First-principles data

| Formula | Space group | Case | Method | Remark | Result | experimental value |
|---|---|---|---|---|---|---|
| monoclinic SnPSe3 | P2_1/c | - | PBE | - | formation energy -0.25 eV per atom | - |
| MoCSi | I4mm | - | LDA | - | density of states within about 0.2 eV of the Fermi level 0.633 states/eV per atom; mean Fermi velocity 4.615 10⁵ m/s | - |
| marcasite RuP2 | - | +1% axial strain in the [100] direction | MACE-MPA-0+D3(BJ) (machine-learned potential) | without LO-TO splitting | highest zone-center phonon 439 cm⁻¹ | - |
| monoclinic Ta2Nb2Mo2C3 | C2/m | - | MACE-MPA-0 (machine-learned potential) | - | volume 13.4 Å³ per atom | - |
| monoclinic YSc2InN4 | P2/m | - | PET-OMat-S (machine-learned potential) | - | volume 12.7 Å³ per atom | - |
| CsCl-type PdMn | - | - | PBE | not the ground state | volume 15.2 Å³ per atom | volume 15.63 Å³/atom (diffraction) |
| HfVSe4 | - | two-dimensional crystal, uniaxial Δa/a0 = +1%, with a the shortest lattice vector | PBE | - | work function 5.34 eV | - |
| cubic Li2RhGa | F-43m | - | optB88-vdW | - | density of states within about 0.2 eV of the Fermi level 0.340 states/eV per atom; mean Fermi velocity 7.546 10⁵ m/s | - |
| rhombohedral Cd2TiGeO6 | R3 | - | MACE-MPA-0 (machine-learned potential) | without LO-TO splitting | highest zone-center phonon 652 cm⁻¹ | - |
| AgAlSeS | I212121 | - | PBE | - | volume 23.4 Å³ per atom | - |
| tetragonal MnP4 | I4/mmm | initial space group: Immm | PBE | not the ground state | magnetic moment 0.30 μB per atom | - |
| Pt4GeSi | P-6m2 | - | PET-MAD-S 1.6 (machine-learned potential) | doubtful: it relaxed to a cell whose proportions differ from the given one's by over 8% | volume 14.9 Å³ per atom | - |
| CrVN2Cl2 | P-6m2 | - | rev-vdW-DF2 | not the ground state | formation energy -0.44 eV per atom | - |
| Hg3S2Se | I-4m2 | - | PBE+D3(BJ) | - | computed band gap 0.00 eV | - |
| ordered Ge0.5Sn0.5SSe | - | two-dimensional crystal, uniaxial Δa/a0 = -1.2%, with a the shortest lattice vector | PBEsol | doubtful: the gap is so narrow that the bands may be inverted | hole mass (harmonic mean over directions) 0.393 m_e | - |
| monoclinic CsFeV2O7 | P2/c | - | PBE+U | - | largest spin moment on one atom 4.290 μB | - |
| cubic ZnTe | F-43m | under biaxial strain of +1% in the (001) plane | PET-OMat-S (machine-learned potential) | - | volume 29.8 Å³ per atom | unstrained ZnTe (F-43m): volume 28.22 Å³/atom (diffraction) |
| monoclinic TiVGeSi3 | C2 | -1.6% axial strain in the [001] direction | PET-MAD-S 1.6 (machine-learned potential) | - | energy relative to the unstrained cell 3.773 meV/atom; uniaxial stress, positive in tension -5.677 GPa | - |
| trigonal ordered Si0.5Ge0.5 | P-3m1 | under biaxial strain of -2.4% in the (0001) plane | GFN1-xTB (tight binding) | - | energy relative to the unstrained cell 14.80 meV/atom; mean in-plane stress, positive in tension -4.386 GPa | - |
| Zn2SiO4-II | - | +3.6% axial strain in the [001] direction | MACE-MPA-0 (machine-learned potential) | - | volume 11.9 Å³ per atom | unstrained Zn2SiO4 (R-3): volume 12.46 Å³/atom (diffraction) |
| ScBr2 | Fm-3m | - | PBE | - | density of states within about 0.2 eV of the Fermi level 2.038 states/eV per atom; mean Fermi velocity 1.145 10⁵ m/s | - |
| cubic Laves phase ZrZn2 | - | - | MACE-MPA-0 (machine-learned potential) | without LO-TO splitting | highest zone-center phonon 190 cm⁻¹ | - |
| monoclinic ordered GeS0.75Se1.25 | C2 | - | PBE | - | volume 28.1 Å³ per atom | - |
| α-Ti2O3 | - | +1% axial strain in the [0001] direction | rVV10 | - | volume 10.7 Å³ per atom | unstrained Ti2O3 (R-3c): volume 10.53 Å³/atom (diffraction) |
| orthorhombic Fe2CoPt3Ni2 | Cmmm | - | SevenNet-0 (machine-learned potential) | - | lowest optical phonon at the zone centre (negative if imaginary) 55.20 cm⁻¹ | - |
| monoclinic NbMo3N4 | C2/m | +1% biaxial strain in (010), no Poisson relaxation | PET-MAD-S 1.6 (machine-learned potential) | - | energy relative to the unstrained cell 4.483 meV/atom; mean in-plane stress, positive in tension 6.904 GPa | - |
| orthorhombic GdWB4 | Pbam | - | PBE+U | - | volume 10.8 Å³ per atom | - |
| tetragonal ordered MgS0.5Se0.5 | P-4m2 | under biaxial strain of +1.2% in the (001) plane | HSE06@PBE | - | computed band gap 3.67 eV | - |
| Pt2AgCu5 | Cmmm | - | PBE | - | computed band gap 0.00 eV | - |
| hexagonal ordered YIn0.5Ga0.5O3 | P-6m2 | - | PBE | - | hole mass (harmonic mean over directions) 1.169 m_e | - |
| cubic MnPd3 | Pm-3m | - | r2SCAN+rVV10 | - | magnetic moment 1.24 μB per atom | - |
| KSrVO4 | Pnma | +3% biaxial strain in the (100) plane | PBE | - | volume 16.8 Å³ per atom | unstrained KSrVO4 (Pnma): volume 15.30 Å³/atom (diffraction) |